Simulation summary

Calculations on Ca5Mg (C2/m) with BEEF-vdW yield a DOS near EF (about ±0.2 eV) of 1.146 states/eV per atom.

Calculations on ZrNbMo2Cr4C4 (I4mm) with MS1 yield a DOS near EF (about ±0.4 eV) of 0.596 states/eV per atom.

Calculations on GaNaTe2 (P-4m2, No. 115) (-1% biaxial strain in the (001) plane) with HLE17 yield a calculated lowest direct bandgap of 0.940 eV.

With GGA-PBEsol, we obtain for Cu4W (I4/m, No. 87) a DOS near EF (about ±0.2 eV) of 0.718 states/eV per atom, a Voigt–Reuss–Hill shear modulus of 38.29 GPa, a polycrystalline Young's modulus (Hill) of 108.0 GPa, a C11 of 263.2 GPa, a C12 of 170.6 GPa and a C13 of 167.3 GPa.

Calculations on Hg2MgTe4Zn (P-4m2, No. 115) (-0.5% uniaxial strain along [001]) with CHGNet 0.3.0 (machine-learned potential) yield a strain energy of 0.015 meV per atom and a uniaxial stress σ (positive in tension) of -0.031 GPa.

Calculations on Ce2Pd4CuGa3 (P-4m2) with r²SCAN yield a net magnetization of 0.22 μ_B/atom.

Calculations on As4Ta3W (Pm, No. 6) with DFT-LDA yield a DOS near EF (about ±0.4 eV) of 0.399 states/eV per atom.

Calculations on ZrTl6 (Fm-3m) with PET-MAD-S 1.6 (machine-learned potential) yield a polycrystalline P-wave velocity of 2.599 km/s, a polycrystalline shear wave velocity of 1.397 km/s and an elastic-constant Debye temperature TD of 153.5 K.

With HSEsol, we obtain for S2Sb2Se (R-3m, No. 166) an electron effective mass m* of 0.19 m₀.

With r²SCAN, we obtain for Co2Sc2Zr3 (C2/m, No. 12) (at 3 GPa) a lattice parameter along the a axis of 10.98 Å, a cell length b of 3.293 Å, a length of lattice vector c of 8.053 Å, a density of 6.014 g/cm³, a mean NN distance of 2.575 Å and a shortest Zr nearest-neighbour distance of 2.521 Å.

With DFT-LDA, we obtain for Hf2Sn (P6_3/mmc, No. 194) a DOS near EF (about ±0.2 eV) of 0.451 states/eV per atom, a Voigt–Reuss–Hill shear modulus of 60.77 GPa, a polycrystalline Young's modulus (Hill) of 158.1 GPa, a C11 of 226.8 GPa, a C12 of 115.1 GPa and a C13 of 59.31 GPa.

Calculations on Ag3BiO4 (P-43m, No. 215) with GGA-PBEsol (remark: without LO-TO splitting) yield a top zone-centre optical mode of 469 cm⁻¹.

With GGA-PBEsol, we obtain for sphalerite (SZn) an average volume per atom of 19.2 A^3/atom. As measured, SZn (F-43m) has a volume of 19.78 Å³/atom (diffraction).

With DFT-LDA, we obtain for Co6NiPt (P-6m2, No. 187) a C13 of 161.4 GPa, a C33 of 499.1 GPa, a C44 of 114.2 GPa, a highest spin moment of any atom of 1.665 μB, a magnetocrystalline anisotropy energy (positive for an easy axis) of 0.038 meV per atom and an E_MCA/V (easy axis positive) of 0.575 MJ/m³.

With GGA-PBEsol, we obtain for BiNd2O2 (I4/mmm, No. 139) a net magnetization of 1.23 μ_B/atom.

Calculations on CaCr2O8Sr (I-4m2, No. 119) with CAM-B3LYP+SOC yield a calculated bandgap of 7.06 eV.